Crystal; Space group; Method; Remark; Result; expt.
ZrGeTe₄; Cmc2₁, #36; HSE; -; calculated band-gap energy 0.75 eV; optical gap = 0.5 eV (roughly, an indirect gap, at room temperature, from a Tauc plot, on bulk flakes)
Tm2Si2O7; C2/m; HSE; 4f levels left out; "calculated min. direct gap 6.65 eV; calculated band gap with SOC 6.65 eV"; -
Al2Ge4O11; P-1; Boltzmann equation in r2SCAN+rVV10; -; "off-diagonal share of the lattice thermal conductivity at 300 K from r2SCAN Boltzmann transport 15.00 %; max-to-min anisotropy ratio of the phonon thermal conductivity at 300 K from r²SCAN BTE calculations 1.98; κ_lat along the lowest-conductivity axis (T = 300 K, BTE, r²SCAN) 3.37 W/m-K; average frequency-normalised phonon linewidth at 300 K (Boltzmann transport, r2SCAN) 3.90 %; r²SCAN+rVV10 κl,avg at T = 300 K 5 W/m-K"; -
CaZrV₂O₈ (calcium zirconium vanadium oxide); I-4m2, #119; r2SCAN+rVV10; -; formation energy per atom -3.10 eV/atom; -